Calculated properties

compound, symmetry, case, method, atomic volume [Å³ per atom], measured
titanium nitride TiN, P-6m2, -, DFT (PBEsol), 9.5, TiN (Fm-3m): volume 9.51 Å³/atom (diffraction)
intermetallic Ca2Pd3In, R-3m, -, MS-B86bl, 20.5, -
VFeCoAl, F-43m, -, DFT-LDA, 11.0, -
pyrochlore Lu2Ti2O7, Fd-3m, P = 4.5 GPa, r²SCAN+D3(BJ)+SOC, 11.0, -
molybdenum ruthenium silicide MoRu2Si, P4/mmm, -, DFT (PBEsol), 13.3, -
LaAlB2O6, R-3, -, TM, 10.5, -
HgTlGaSnBr4, Cm, -, r2SCAN meta-GGA, 32.5, -
magnesium zinc lead bromide MgZnPb2Br8, C2/m, under uniaxial strain of -1.5% in the [010] direction, PET-MAD-S 1.6+D3(BJ) (machine-learned potential), 30.2, -
intermetallic HfPdCuIn, F-43m, under biaxial strain of +4.5% in the (110) plane, r²SCAN+D3(BJ)-ATM+SOC, 17.4, -
HgZn2S2Se, Imm2, -, DFT (PBEsol), 22.0, -
Sr2Au2BiSb, P-4m2, -, MACE-MPA-0 (machine-learned potential), 30.2, -
In3Al2AsSb4, R3m, -, r2SCAN meta-GGA, 31.5, -